| compound | symmetry | system | observed | theory | remark | ω_max(Γ) [cm^-1] |
|---|---|---|---|---|---|---|
| Ca3Li2Zn2P4 | No. 164 | - | - | GGA-PBEsol | without LO-TO splitting | 516 |
| ScNi2Ga2 | No. 139 | - | - | GGA-PBEsol | without LO-TO splitting | 278 |
| Au2HgSnSeTe3 | No. 8 | - | - | GGA-PBEsol | without LO-TO splitting | 187 |
| RbCrS2 | R3m | +2% biaxial strain in the (10-10) plane, other dimensions held | - | r²SCAN | without LO-TO splitting | 323 |
| BaSrBiBr | No. 166 | - | - | GGA-PBEsol | without LO-TO splitting | 124 |
| Ag2CaSnCl6 | No. 146 | - | - | r²SCAN | without LO-TO splitting | 230 |
| InGa3AsBi3 | No. 38 | - | - | BEEF-vdW | without LO-TO splitting | 190 |
| PbSr3S4 | P4/mmm | on the lattice of BaSr3S4 | - | HSE | without LO-TO splitting | 233 |
| MgCdZn2Se4 | No. 121 | - | - | PET-MAD-S 1.6+D3(BJ) (machine-learned potential) | without LO-TO splitting | 316 |
| CsKS | R-3m | - | - | GGA-PBEsol | without LO-TO splitting | 179 |
| Cu2CdSiSe4 | No. 31 | [010] axis strained by +3%, remaining dimensions unchanged | - | HSE | without LO-TO splitting | 417 |
| NiInGe | No. 216 | - | - | optPBE-vdW | without LO-TO splitting | 176 |
| CsCl-type TiRu | - | -1.5% strain applied along the [111] axis | - | SevenNet-l3i5 (machine-learned potential) | without LO-TO splitting | 172 |
| ordered Cs1.5Rb0.5Te | No. 115 | -0.75% (001) biaxial strain | - | vdW-DF3-opt1 | without LO-TO splitting | 86 |
| MgGa2Se4 | R-3m | on the lattice of MgAl2Se4 | - | r2SCAN+D3(BJ) | without LO-TO splitting | 332 |
| CoPdNi4 | No. 65 | +1.5% (001) biaxial strain | - | GGA-PBEsol | without LO-TO splitting | 274 |
| BaSr2Ga | No. 99 | - | - | GGA-PBEsol | without LO-TO splitting | 115 |
| LaMn2GeSi | No. 107 | - | - | SevenNet-0 (machine-learned potential) | without LO-TO splitting | 342 |
| Ta2Co2Ir3Rh | No. 69 | - | - | HSE12 | without LO-TO splitting | 272 |
| 2H-tungsten disulphide | - | shear strain of +6.75% between the [0001] and [1-100] directions | unstrained WS2 (P63/mmc): highest zone-centre phonon 438.3 cm⁻¹ (powder, 300 K, infrared reflectance) | r2SCAN+D3(BJ) | without LO-TO splitting | 446 |
| AgCuSc2Se4 | I-42m | -0.75% uniaxial strain along [001] | - | GGA-PBEsol | without LO-TO splitting | 272 |
| Ba2AgCuSb2 | No. 187 | - | - | r²SCAN | without LO-TO splitting | 163 |
| LaScNi2Sn2 | No. 164 | - | - | HISS | without LO-TO splitting | 242 |
| PNO2F6 | C2/m | at 1 GPa | - | SevenNet-l3i5+D3(BJ) (machine-learned potential) | without LO-TO splitting | 2425 |
| ScSbV2O8 | No. 3 | - | - | HSE | without LO-TO splitting | 971 |
| I2Br | No. 5 | +3% strain applied along the [010] axis | - | r2SCAN+D3(BJ) | without LO-TO splitting | 167 |
| In2Al5N4As3 | No. 8 | - | - | GGA-PBEsol | without LO-TO splitting | 689 |
| V2Pt3Zn | No. 123 | -1.5% strain applied along the [001] axis | - | HSE | without LO-TO splitting | 316 |
| RbPtH2 | No. 63 | - | - | PET-MAD-S 1.6 (machine-learned potential) | without LO-TO splitting | 1508 |
| ScFeGa5 | No. 123 | - | - | r²SCAN | without LO-TO splitting | 296 |
| GaAl5P3Sb3 | No. 25 | - | - | PET-OMAD-S (machine-learned potential) | without LO-TO splitting | 415 |
| Li3GdAs2 | No. 164 | - | - | PET-OMat-S (machine-learned potential) | without LO-TO splitting | 432 |